With PET-OMAD-S+D3(BJ) (machine-learned potential), we obtain for AsOF [P21] (-0.5% biaxial strain in the (010) plane) an average volume per atom of 15.3 A^3/atom.

Calculations on Ba₂Au₂Zn [C2/m] (+0.8% biaxial strain in the (001) plane) with r2SCAN meta-GGA yield an average volume per atom of 30.6 A^3/atom.

Calculations on CsRb₃P₂Br₁₀ [Pmm2] (at 0.5 GPa) with HSE06 hybrid DFT yield an average volume per atom of 36.2 A^3/atom.

Calculations on La₄SnSbTe₂ [P2/m] with BEEF-vdW yield an average volume per atom of 35.6 A^3/atom.

With AM05, we obtain for D03 Fe₃Ge (no spin) an average volume per atom of 10.7 A^3/atom. Experimentally, Fe3Ge (P63/mmc) has a volume of 12.21 Å³/atom (diffraction).

Calculations on HfNbO₄ [Pc] with SevenNet-0 (machine-learned potential) yield an average volume per atom of 11.2 A^3/atom.

With PET-OMat-S (machine-learned potential), we obtain for Pb₄STe₃ [P4/mmm] (+2% uniaxial strain along [001]) an average volume per atom of 34.0 A^3/atom.

With r2SCAN meta-GGA, we obtain for stannite Cu₂CdSnSe₄ [I4̄2m] an average volume per atom of 24.6 A^3/atom. As measured, it has a volume of 24.26 Å³/atom (diffraction).

With r2SCAN+rVV10, we obtain for VWB₄ [Pmma] an average volume per atom of 8.2 A^3/atom.

Calculations on Y₂TaNbSn₂ [P4̄m2] with HSE03 yield an average volume per atom of 23.8 A^3/atom.

With DFT (PBEsol), we obtain for Mg2Cd2S3Te [R3m] an average volume per atom of 26.1 A^3/atom.

With HSE06 hybrid DFT, we obtain for NaSbSeTe [R3m] an average volume per atom of 28.5 A^3/atom.

With PET-MAD-S 1.6 (machine-learned potential), we obtain for Sc₂AuSi₃ [P6̄m2] (remark: doubtful: it relaxed to a cell whose proportions differ from the given one's by over 8%) an average volume per atom of 17.6 A^3/atom.

With MACE-MPA-0 (machine-learned potential), we obtain for LaSeBr [Pnma] an average volume per atom of 27.9 A^3/atom.

Calculations on AuI [Cmcm] with rev-vdW-DF2 yield an average volume per atom of 33.7 A^3/atom. In experiments on AuI (P42/ncm), the volume is 32.48 Å³/atom (diffraction).

Calculations on GaSeS [P1̄] with HSE06+D3 (remark: doubtful) yield an average volume per atom of 23.3 A^3/atom.

Calculations on C₆H₆N₄O₂ [P1̄] with HSE06+D3 yield an average volume per atom of 9.2 A^3/atom. Experiment gives it a volume of 9.31 Å³/atom (153 K, diffraction).

Calculations on Ni9AuPb2 [P4/mmm] with DFT (PBEsol) yield an average volume per atom of 12.8 A^3/atom.

With SevenNet-l3i5 (machine-learned potential), we obtain for FeCuSi [Cmcm] (at 4 GPa) an average volume per atom of 11.6 A^3/atom.

With PET-OMat-S (machine-learned potential), we obtain for HfZrMo2N4 [R3m] an average volume per atom of 11.0 A^3/atom.

Calculations on Bi2S3 [P31c] (-1.6% biaxial strain in the (0001) plane) with DFT (PBEsol) yield an average volume per atom of 24.2 A^3/atom. Measurements on unstrained Bi2S3 (Pnma) find a volume of 25.35 Å³/atom (diffraction).

With DFT (PBEsol), we obtain for SrZrTi₂O₇ [C2] an average volume per atom of 14.5 A^3/atom.

Calculations on WSe₂ [P6̄m2] (+3% biaxial strain in the (0001) plane) with r2SCAN+rVV10 yield an average volume per atom of 22.3 A^3/atom. Experimentally, unstrained WSe2 (P63/mmc) has a volume of 20.26 Å³/atom (diffraction).

Calculations on δ-GaSe (-1.2% uniaxial strain along [1-100]) with r2SCAN+D3(BJ) yield an average volume per atom of 24.3 A^3/atom. In the lab, unstrained GaSe (P63mc) shows a volume of 24.41 Å³/atom (diffraction).

With HSE06 hybrid DFT, we obtain for Li₃MoO₃Br₃ [R3] an average volume per atom of 18.0 A^3/atom.

Calculations on TiCuSi [P63/mmc] with OFR2 yield an average volume per atom of 13.4 A^3/atom.

Calculations on Ba₂SnTiO₆ [Fm3̄m] (-1.5% uniaxial strain along [110]) with PET-MAD-S 1.6 (machine-learned potential) yield an average volume per atom of 13.3 A^3/atom.

Calculations on NaBaSrO₆At [F4̄3m] with r2SCAN meta-GGA yield an average volume per atom of 14.8 A^3/atom.

With BEEF-vdW, we obtain for RbMnP [P4/nmm] (remark: doubtful: this method may have relaxed the cell to another structure than the given one) an average volume per atom of 30.8 A^3/atom.

Calculations on Zr₃Nb₂Se₁₀ [C2/m] with r2SCAN+D3(BJ) yield an average volume per atom of 23.9 A^3/atom.

Calculations on C₇H₅N [Pc] with PET-OMAD-S+D3(BJ) (machine-learned potential) yield an average volume per atom of 9.7 A^3/atom. Measurements on C7H5N (Pc) find a volume of 10.72 Å³/atom (135 K, diffraction).

Calculations on CsGeO₆I [P312] with vdW-DF3-opt2 yield an average volume per atom of 16.9 A^3/atom.